Simulation summary

elpasolite Cs₂NaYbF₆ by hybrid DFT (HSE06) → density 5.185 g/cm3, average distance from each atom to its closest neighbor 2.367 angstrom, lattice parameter a 9.035 angstrom, average distance from the F site to its 2 nearest neighbors 2.259 angstrom; vs experiment: a = 9.016 Å (powder X-ray diffraction)
orthorhombic CaNi₂Pd₂Al₆ (Amm2, orthorhombic) by PET-OMat-S (machine-learned potential) → B0 108 GPa
monoclinic Ba₂Au₂Zn (C2/m, monoclinic), -1.6% biaxial strain in the (001) plane by WC → mean density of states in a window of roughly ±0.2 eV centred on EF 0.618 states/eV per atom
tetragonal CaRuCuSi₂ (I4̄m2, tetragonal) by PET-OMat-S (machine-learned potential) → lowest zone-center optical phonon frequency (negative if imaginary) 150.1 1/cm
Zr4AgIn3 (P4/mmm) by DFT (r2SCAN) → elastic modulus C33 142.2 GPa, elastic modulus C44 75.85 GPa, Poisson's ratio (Voigt–Reuss–Hill average) 0.296, longitudinal wave speed cL in a polycrystal 4.591 km/s, isotropic aggregate VS 2.472 km/s, Debye temperature from elastic constants 296.1 K
orthorhombic ordered HgSe₀.₅Te₀.₅ (I2₁2₁2₁, orthorhombic) by TM (remark: doubtful: it includes the strain energy of another functional's geometry) → relative energy taking the P4̄m2 atomic ordering with 33% unlike-species pairs as zero -3.057 meV per atom
trigonal MgYRh₂Sn₂ (P3̄m1, trigonal) by PBEsol+DMFT → largest persistent d-electron local moment in the paramagnet 0.032 μ_B, max. instantaneous d moment 1.103 μ_B, quasiparticle mass enhancement 1/Z 1.060
trigonal AgCuCl₆ (P312, trigonal) by PET-MAD-S 1.6 (machine-learned potential) → lowest zone-center optical phonon frequency (negative if imaginary) 68.67 1/cm
Ti6PtIn (Pm-3), at 1.5 GPa by rev-vdW-DF2 → average volume per atom 16.5 Å³/atom
tetragonal Sn₂TiO₄ (P4₂/mbc, tetragonal), -3% uniaxial strain along [110] by hybrid DFT (HSE06) → calculated lowest direct bandgap 1.951 eV; vs experiment: Sn2TiO4 (P42/mbc): optical gap 1.5 eV (roughly, the onset of the photovoltage, at an unstated temperature, by surface photovoltage spectroscopy, on a powder)
rhombohedral rhenium hexafluoride (ReF₆) (R3̄, rhombohedral), at 1 GPa by HSE06+D3(BJ) → calculated Eg 1.81 eV
monoclinic C₈H₄Cl₂N₂ (C2/c, monoclinic) by HSE06+D3(BJ) → calculated Eg 3.48 eV
Cu2AlF5 (Immm) by DFT (PBEsol) → E_form -2.15 eV/atom
hexagonal ordered Cs₂Rb₀.₅K₀.₅Sb (P6̄m2, hexagonal) by DFT (PBEsol) → E_form -0.41 eV/atom
triclinic ZrSnPt₂Se₈ (P1, triclinic), -1% biaxial strain in the (001) plane by hybrid DFT (HSE06) → calculated Eg 1.03 eV
hexagonal BiTlSeTe (P6̄m2, hexagonal) by DFT (r2SCAN) → calculated Eg 0.86 eV
monoclinic Co₃IrGe₄ (C2/m, monoclinic) by hybrid DFT (HSE06) → E_form -0.03 eV/atom
tetragonal Y₂Hf₃ScRh₆ (I4mm, tetragonal) by DFT (r2SCAN) → mean density of states in a window of roughly ±0.4 eV centred on EF 0.635 states/eV per atom
tetragonal CdTeMoO₆ (P4̄2₁m, tetragonal) by hybrid DFT (HSE06) → calculated lowest direct bandgap 4.412 eV; vs experiment: band gap 3.59 eV (tetragonal)
rhombohedral Cu₂MoCl₆ (R3̄, rhombohedral), -1.5% biaxial strain in the (0001) plane by rev-vdW-DF2 → average volume per atom 21.1 Å³/atom
tetragonal ordered CsMg₀.₅Zn₀.₅P (P4̄m2, tetragonal) by hybrid DFT (HSE06) → calculated lowest direct bandgap 1.520 eV
orthorhombic zirconium trisulfide (ZrS₃) (Cmcm, orthorhombic) by rev-vdW-DF2 → directional harmonic mean hole mass ⟨1/mh*⟩⁻¹ 1.145 m0; vs experiment: ZrS3 (P21/m): hole mass 0.87 m_e (along b, nano-ARPES)
CrPt6Cu (Fm-3m), at 6 GPa by PBEsol+SOC → mean density of states in a window of roughly ±0.2 eV centred on EF 1.044 states/eV per atom, largest local spin magnetic moment μ_spin 2.268 μ_B, largest magnitude of the atomic orbital moment μL 0.075 μ_B
Be2BO3H (R-3c), -3% biaxial strain in the (0001) plane by DFT (r2SCAN) → electron effective mass m* 1.23 m0